* CaLa$_{4}$Ag$_{5}$ [P4/mmm]: r²SCAN average volume per atom 27.3 Å³ per atom
* Pd3Ni4 [R3m]: r²SCAN average volume per atom 12.7 Å³ per atom
* LaInSe2 [R-3m]: PET-OMAD-S (machine-learned potential) average volume per atom 30.0 Å³ per atom
* HfNb$_{2}$Mo [P4/mmm]: r²SCAN average volume per atom 18.3 Å³ per atom
* Cu3Au-type TiIr$_{3}$: PET-MAD-S 1.6 (machine-learned potential) average volume per atom 14.3 Å³ per atom; vs measured: volume 14.36 Å³/atom (diffraction)
* W$_{5}$Mo [C2/m]: EAM (force field) average volume per atom 15.9 Å³ per atom
* Rh$_{4}$As$_{4}$TeSe$_{3}$ [R3]: SCAN0 average volume per atom 17.6 Å³ per atom
* BaS3 [Aea2]: PBEsol average volume per atom 27.0 Å³ per atom; vs measured: BaS3 (P21212): volume 24.16 Å³/atom (diffraction)
* In$_{6}$Ga$_{4}$As$_{3}$P$_{5}$Sb$_{2}$ [Cm]: PBEsol average volume per atom 25.7 Å³ per atom
* LaY3S6 [P21/m]: HSE06 average volume per atom 23.8 Å³ per atom
* Zr$_{2}$SiGeO$_{8}$ [I$\bar{4}$m2]: HSE06 average volume per atom 11.3 Å³ per atom
* dipotassium hexafluorostannate [P$\bar{3}$m1]: PBEsol average volume per atom 15.5 Å³ per atom
* Cd8SeS3Te4 [Pm]: MACE-MPA-0 (machine-learned potential) average volume per atom 31.9 Å³ per atom
* Zn5Cd3Hg2Se2Te8 [Pm]: PBEsol average volume per atom 29.7 Å³ per atom
* argentic oxide [C2/c]: r²SCAN average volume per atom 14.8 Å³ per atom; vs measured: volume 13.33 Å³/atom (diffraction)
* IrNi [I4$_{1}$/amd]: SevenNet-0 (machine-learned potential) average volume per atom 12.7 Å³ per atom
* Pt$_{2}$CuAgBi$_{4}$ [P2/m]: PET-MAD-S 1.6 (machine-learned potential) average volume per atom 23.4 Å³ per atom
* AlNbO4 [P21212]: HSE06 average volume per atom 10.1 Å³ per atom
* LaNi$_{2}$PN [Cmcm]: MACE-MPA-0 (machine-learned potential) average volume per atom 13.6 Å³ per atom
* CsGaP [Immm]: r²SCAN average volume per atom 33.1 Å³ per atom
* Ta2BP [P63/mmc]: PET-OMAD-S (machine-learned potential) average volume per atom 13.8 Å³ per atom
* Al$_{2}$In$_{2}$AsSb$_{3}$ [C2]: r²SCAN average volume per atom 30.4 Å³ per atom
* HgZn3S4 [Amm2]: Stillinger-Weber (force field) average volume per atom 21.2 Å³ per atom
* FeCoPt [P$\bar{6}$m2]: r²SCAN average volume per atom 12.9 Å³ per atom
* BaMgAl2 [C2/m]: HSE06 average volume per atom 29.7 Å³ per atom
* HfTiPd$_{2}$Cu$_{2}$Al$_{2}$ [P$\bar{4}$m2]: r²SCAN average volume per atom 14.9 Å³ per atom
* Ti5Ni3 [P4/mmm]: r2SCAN+rVV10 average volume per atom 14.1 Å³ per atom
* MgZnIn$_{4}$Si$_{2}$N$_{8}$ [Amm2]: r²SCAN average volume per atom 12.9 Å³ per atom
* K$_{5}$H$_{3}$F$_{2}$ [C2/m]: PBEsol average volume per atom 20.1 Å³ per atom
* MnFe2Ni [P3m1]: PBEsol average volume per atom 10.1 Å³ per atom
* brookite TiO2 [Pbca]: PBEsol average volume per atom 10.7 Å³ per atom; vs measured: volume 10.72 Å³/atom (diffraction)
* sodium tetrahydridoborate [P4$_{2}$/nmc]: PET-OMat-S+D3(BJ) (machine-learned potential) average volume per atom 8.6 Å³ per atom